[PET-OMAD-S (machine-learned potential)] Sb3As (R-3m), +3% biaxial strain in the (0001) plane: strain energy per atom = 12.74 meV/atom, mean in-plane stress (negative in compression) = 2.330 GPa
[PBEsol] Hf2TiO6 (I4/mmm), P = 4 GPa: a-axis lattice constant = 3.490 Å, unit cell dimension c = 14.81 Å, crystallographic density Dx = 9.218 g/cc, mean distance to the closest neighbouring atom = 2.128 Å, min. Ti–1NN distance = 2.107 Å, first-shell Ti bond distance (max.) = 2.107 Å
[PBE] BeZnO2 (P3m1), -1.5% uniaxial strain along [1-100]: strain energy per atom = 0.984 meV/atom, uniaxial stress (tension positive) = -2.416 GPa
[LDA] ZrSnTe4, two-dimensional crystal, uniaxial ε = +1.6% along the shortest lattice translation: density of electronic states g(E) within roughly 0.2 eV on either side of the Fermi level = 0.333 states/eV per atom, strain energy per atom = 1.509 meV/atom, uniaxial stress as force per unit width (positive for tension) = 0.721 N/m
[PBE] ZrMoN2 (R-3m), +1.5% equibiaxial strain in (10-10), other strain components zero (remark: doubtful): strain energy per atom = 9.270 meV/atom
[PBEsol] rutile GeO2 (P42/mnm) (remark: without LO-TO splitting): maximum zone-center phonon frequency (no LO-TO splitting) = 817 cm^-1 [observed: highest zone-centre phonon = 870 cm⁻¹ (rutile, single crystal, nonpolarized backscattering Raman)]
[SCAN] Sn3SSe5, two-dimensional crystal (remark: doubtful): conduction band minimum below the vacuum level = 5.36 eV
[PBE] AuPdSn2 (P-3m1): enthalpy of formation = -0.35 eV atom⁻¹
[SCAN] BeCd2HgSe4 (Pm) (remark: doubtful: it includes the strain energy of another functional's geometry): enthalpy of formation = -0.58 eV atom⁻¹
[SevenNet-0 (machine-learned potential)] ScBiAlInO6 (R3): VRH shear modulus G = 52.12 GPa, VRH-averaged elastic modulus E = 136.3 GPa, elastic constant C11 = 229.4 GPa, elastic constant C12 = 96.69 GPa, elastic constant C13 = 61.61 GPa, elastic constant C33 = 181.1 GPa
[r2SCAN] Y2AlSi2 (Immm), uniaxially strained by +4.5% along [010]: a-axis lattice constant = 4.035 Å, length of lattice vector b = 5.955 Å, unit cell dimension c = 8.668 Å, crystallographic density Dx = 4.161 g/cc, mean distance to the closest neighbouring atom = 2.722 Å, min. Al–1NN distance = 2.666 Å [observed: Y2AlSi2 (Immm): a = 4.05, b = 5.748, c = 8.663 Å (diffraction, on the paper's own axes)]
[PBEsol] Zn4S2SeTe (P3m1), P3m1-ordered, unlike-pair fraction 10%: enthalpy of formation = -0.62 eV atom⁻¹
[MACE-MPA-0 (machine-learned potential)] Ba2ScTaO6 (Amm2): mean atomic volume = 14.6 Å³ per atom
[PBEsol] TiNb3Ru8Al4 (R-3m), +1.2% (0001) biaxial strain: relative change in the (0001) interplanar spacing = -0.961 %
[r2SCAN] CrNbN2 (R-3m), at 10 GPa (remark: doubtful: it relaxed to a cell whose proportions differ from the given one's by over 8%): mean atomic volume = 9.6 Å³ per atom
[r2SCAN] SrHfO2 (R3m) (remark: doubtful: it includes the strain energy of another functional's geometry): enthalpy of formation = -2.67 eV atom⁻¹
[r2SCAN] Ta3Al3C5 (P6_3/mmc): enthalpy of formation = -0.42 eV atom⁻¹
[PET-OMat-S (machine-learned potential)] Ni4GeSi3 (Cmc2_1) (remark: doubtful: it relaxed to a cell whose proportions differ from the given one's by over 8%): frequency of the lowest Γ-point optical mode (negative values denote imaginary frequencies) = 91.83 cm^-1
[BLYP] rock-salt scandium monosulfide (Fm-3m), +0.75% (110) biaxial strain: mean atomic volume = 19.0 Å³ per atom [observed: unstrained ScS (Fm-3m): volume = 17.23 Å³/atom (diffraction)]
[HSE06@PBE] Ga3AlN4 (Pm), -3% equibiaxial strain in (001), other strain components zero: theoretical Eg = 4.20 eV [observed: Al0.25Ga0.75N (alloy): optical gap = 4.2 eV (film, nanostructure, 10 K, approximate absorption edge, waveguide layer in GaN quantum dot heterostructure, photoluminescence excitation)]
[LDA] Cd3ZnS4 (Pm) (remark: doubtful: it includes the strain energy of another functional's geometry): enthalpy of formation = -0.71 eV atom⁻¹
[PBE] InGa3N3Sb (Pmm2), +0.8% uniaxial strain along [100]: a-axis lattice constant = 3.289 Å, length of lattice vector b = 7.878 Å, unit cell dimension c = 4.976 Å, crystallographic density Dx = 6.283 g/cc, mean distance to the closest neighbouring atom = 2.136 Å, min. Sb–1NN distance = 2.737 Å
[MACE-MPA-0 (machine-learned potential)] NdLa (R-3m): incompressibility = 28 GPa
[PBE] cubic gallium antimonide, -4.5% (111) biaxial strain (remark: without LO-TO splitting): maximum zone-center phonon frequency (no LO-TO splitting) = 231 cm^-1 [observed: unstrained GaSb (zinc blende, F-43m): highest zone-centre phonon = 225.6 cm⁻¹ (Raman scattering)]
[PBE+D3(BJ)] cobalt tetraphosphide (Immm): a-axis lattice constant = 3.254 Å, length of lattice vector b = 4.772 Å, unit cell dimension c = 9.013 Å, crystallographic density Dx = 4.339 g/cc, mean distance to the closest neighbouring atom = 2.320 Å
[PBE+U] Na3Li3NiO4 (P6_3mc): enthalpy of formation = -1.61 eV atom⁻¹
[PBEsol] 3C-gallium phosphide: direction-averaged hole mass mh (harmonic mean) = 0.205 m0 [observed: hole mass = 0.6 m_e (weighted average)]
[PET-OMat-S (machine-learned potential)] MgP2Mo2O10 (P1): mean atomic volume = 12.9 Å³ per atom
[PBE] hexagonal lithium phosphide: theoretical direct band gap = 2.142 eV
[PET-OMAD-S (machine-learned potential)] L12 Pt3Sn (Pm-3m), -0.75% biaxial strain in the (110) plane (remark: without LO-TO splitting): maximum zone-center phonon frequency (no LO-TO splitting) = 176 cm^-1
[SevenNet-l3i5 (machine-learned potential)] Mn3FeSb4 (P2/m) (remark: without LO-TO splitting): maximum zone-center phonon frequency (no LO-TO splitting) = 200 cm^-1
[PBEsol] Ge3C (P-4m2): frequency of the lowest Γ-point optical mode (negative values denote imaginary frequencies) = 93.93 cm^-1